First-principles data

Compound, Space group, Theory, Volume [Å³/atom], measured
rock-salt YTe, Fm-3m, r2SCAN+rVV10, 28.9, volume = 28.57 Å³/atom (diffraction)